Computed values

We ran r²SCAN on orthorhombic BrH2MgP [Pmmn, no. 59] and found that its magnetic moment is 0.00 μ_B/atom. We ran r2SCAN, by a search for non-collinear orders on tetragonal Fe2Mn5S8 [P-42m, no. 111] and found that its net moment μ_net with unconstrained spin directions is 13.05 μB per formula unit. We ran HSE06 on Na2Li2P2S6 [C2/m] and found that its calculated E_g (direct) is 4.07 eV. When Lu3YTeSe5 [Cm] is calculated with optB86b-vdW, the magnetic moment is 0.00 μ_B/atom. We ran r²SCAN on CaGe2 [I41/amd] and found that its magnetic moment is 0.00 μ_B/atom. When trigonal Br7Nb3S [P3m1, no. 156] is calculated with HSE06+D3, the heat of formation is -1.12 eV atom⁻¹. We ran PBE on monoclinic F6Na3Y [P21/c, no. 14] and found that its heat of formation is -3.27 eV atom⁻¹. When monoclinic MnNa3Ni3O8 [C2/m, no. 12] is calculated with r2SCAN+U (remark: the magnetic order is undecided), the magnetic moment is 0.40 μ_B/atom. We ran r²SCAN on orthorhombic BaLiSb [Pnma, no. 62] and found that its mass density is 4.73 g/cm^3, its decomposition energy (negative if stable) is 10 meV atom⁻¹ and its atomisation energy per atom is 3.19 eV atom⁻¹. We ran r²SCAN on tetragonal Cr2O5Si [I41/amd, no. 141] and found that its volume per atom is 10.8 Å^3/atom. When orthorhombic K2MnO2 [Immm, no. 71] is calculated with r²SCAN, the mass density is 3.38 g/cm^3 and the atomisation energy per atom is 3.70 eV atom⁻¹. When trigonal BaS5Si2 [P31m, no. 157] is calculated with r²SCAN, the volume per atom is 23.7 Å^3/atom. When orthorhombic GaLuO3 [Pnma, no. 62] is calculated with HSE06, the calculated E_g (direct) is 4.69 eV. When tetragonal Ac2LiO7Si2 [P-421m, no. 113] is calculated with r²SCAN, the volume per atom is 14.4 Å^3/atom. When monoclinic ClF5Ti2 [Cm, no. 8] is calculated with r2SCAN+U, the volume per atom is 17.1 Å^3/atom. When orthorhombic BNbNi [Pnma, no. 62] is calculated with r²SCAN, the magnetic moment is 0.00 μ_B/atom. We ran r²SCAN on Pa3Pt3Bi4 [I-43d] and found that its mass density is 14.10 g/cm^3, its decomposition energy (negative if stable) is -23 meV atom⁻¹ and its atomisation energy per atom is 5.22 eV atom⁻¹. We ran LDA against the same mixture on hexagonal B4MoTi [P6/mmm, no. 191] (compare: mixture) and found that its LDA decomposition energy (compound minus competing-phase mixture) is 55 meV atom⁻¹. We ran HSE06 on orthorhombic Ag2RaSe4Sn [I222, no. 23] and found that its calculated band gap is 1.00 eV. When monoclinic Cl6Cs2CuMn [C2/m, no. 12] is calculated with r²SCAN, the maximum local moment m_max is 4.37 Bohr magnetons, the magnetization is 0.17 T and the energy of the lowest non-ferromagnetic order relative to the ferromagnetic state is -12.9 meV per magnetic atom. When trigonal CaEuSi4 [P-3m1, no. 164] is calculated with r²SCAN, the calculated band gap is 0.00 eV. When low cristobalite (O2Si) is calculated with PBE, the mass density is 2.17 g/cm^3 and the atomisation energy per atom is 6.38 eV atom⁻¹. Experiment gives O2Si (P41212) a density of 2.26 g/cm³ (cristobalite, X-ray density, phase in fly ash sintered at 1200 C, X-ray diffraction) and a cohesive energy of 1855.3 kJ/mol (α-cristobalite, 298 K, enthalpy of atomisation from thermochemical data). We ran a test of r2SCAN+rVV10's magnetic order (no splitting calculated) on orthorhombic LiMnS2 [Pnnm, no. 58] and found that its mean altermagnetic spin-splitting energy calculated with the HSE06 hybrid functional is 0.000 eV. We ran r2SCAN, Reuss's bound at 300 K on delta′-NNb [P63/mmc, no. 194] and found that its bulk modulus in the Reuss approximation at T = 300 K from the r2SCAN meta-GGA is 323.2 GPa. When NNb (hexagonal epsilon-NNb, P63/mmc) is measured, the bulk modulus is 360 GPa (powder, synchrotron XRD in diamond-anvil cell).